Calculated properties

IrAl5 (P4/mmm) was studied in PET-OMat-S (machine-learned potential), where its E_f equals -0.30 eV atom⁻¹.
Within HSE06, Y3LaSi4 (Cm) (Cm atomic arrangement with 39% mixed pairs) (remark: doubtful: it includes the strain energy of another functional's geometry) is found to have an E_f of -0.87 eV atom⁻¹.
MgHg4Se4Te (Imm2) was studied in PET-OMat-S+D3(BJ) (machine-learned potential), where its E_f equals -0.31 eV atom⁻¹.
Experiment gives AgGaSe2 (I-42d) a formation enthalpy of -239.4 kJ/mol (298 K, EMF). silver selenogallate (Aem2) was studied in HSE06 (remark: doubtful: it includes the strain energy of another functional's geometry), where its E_f equals -0.53 eV atom⁻¹.
Within r2SCAN, MoCrO3 (R-3c) is found to have an E_f of -1.79 eV atom⁻¹.
Within r2SCAN, Al5CuNi2 (Imm2) is found to have an E_f of -0.27 eV atom⁻¹.
Within PBEsol, Zr3GeO (Cmcm) is found to have an E_f of -1.61 eV atom⁻¹.
AgPdY2 (Fm-3m) was studied in PET-OMat-S (machine-learned potential), where its E_f equals -0.61 eV atom⁻¹.
IrNdSb (I41md) was studied in PBEsol, where its E_f equals -0.73 eV atom⁻¹.
GaAlHgSe2Te2 (C2) was studied in MS0 (remark: doubtful: it includes the strain energy of another functional's geometry), where its E_f equals -0.51 eV atom⁻¹.
Zn3Pb2Mg2S7 (Cm) was studied in r2SCAN, where its E_f equals -0.98 eV atom⁻¹.
Within PBEsol, GaCu2Sc2 (P4/mbm) is found to have an E_f of -0.39 eV atom⁻¹.
Pb4CdSeTe4 (I4/mmm) was studied in SCAN+rVV10, where its E_f equals -0.37 eV atom⁻¹.
Cd3BeS2Se2 (R3m) was studied in PET-MAD-S 1.6+D3(BJ) (machine-learned potential), where its E_f equals -0.80 eV atom⁻¹.
Within BEEF-vdW, In4CuCo2Ti4 (P2/m) is found to have an E_f of -0.18 eV atom⁻¹.
Sn2Pb3Se5 (I4/mmm) was studied in vdW-DF (remark: doubtful: it includes the strain energy of another functional's geometry), where its E_f equals -0.57 eV atom⁻¹.
Within vdW-DF-cx, ZnSn2CaO4 (Imm2) (remark: doubtful: it relaxed to a cell whose proportions differ from the given one's by over 8%) is found to have an E_f of -1.69 eV atom⁻¹.
Within HSE06, InYCs2I6 (P4/mmm) (remark: doubtful: it includes the strain energy of another functional's geometry) is found to have an E_f of -1.44 eV atom⁻¹.
C8H6Br4 (P-1) was studied in HSE06+D3(BJ) (remark: doubtful: it includes the strain energy of another functional's geometry), where its E_f equals -0.09 eV atom⁻¹.
Pt12Zn3Mn (Im-3m) was studied in MACE-MPA-0 (machine-learned potential), where its E_f equals -0.34 eV atom⁻¹.
Experimentally, Ti2N (P42/mnm) has a formation enthalpy of -1.373 eV/atom (handbook value quoted as experimental). δ′-dititanium nitride was studied in r2SCAN, where its E_f equals -1.47 eV atom⁻¹.
TiSrBaS4 (I4mm) was studied in HSE06, where its E_f equals -1.91 eV atom⁻¹.
Within PBEsol, FeRuSr2Se6 (C2/m) (remark: not the ground state) is found to have an E_f of -0.74 eV atom⁻¹.
TbPdC2 (Amm2) was studied in SevenNet-0 (machine-learned potential), where its E_f equals -0.27 eV atom⁻¹.